First-principles data

- BaGa2Si2 [Cmcm]: SevenNet-l3i5 (machine-learned potential) mean atomic volume 23.7 A^3/atom
- AlGaSe3 [Cc]: r2SCAN meta-GGA mean atomic volume 27.9 A^3/atom
- KLi2SbSe4 [I-42m]: HSE06 hybrid DFT mean atomic volume 27.7 A^3/atom
- Zn4AuAgZr2 [Amm2, No. 38]: r2SCAN meta-GGA mean atomic volume 17.0 A^3/atom
- ZnHgS2 [Pna21, No. 33]: HSE06 hybrid DFT mean atomic volume 22.7 A^3/atom
- tin selenide (SnSe) [Cc, No. 9]: rev-vdW-DF2 mean atomic volume 27.1 A^3/atom; vs measured: SnSe (Fm-3m): volume 27.27 Å³/atom (diffraction)
- YRu4As6P6 [R-3]: SevenNet-l3i5 (machine-learned potential) mean atomic volume 16.9 A^3/atom
- Ni3CoTaZr [R3m, No. 160]: PET-OMat-S (machine-learned potential) mean atomic volume 13.4 A^3/atom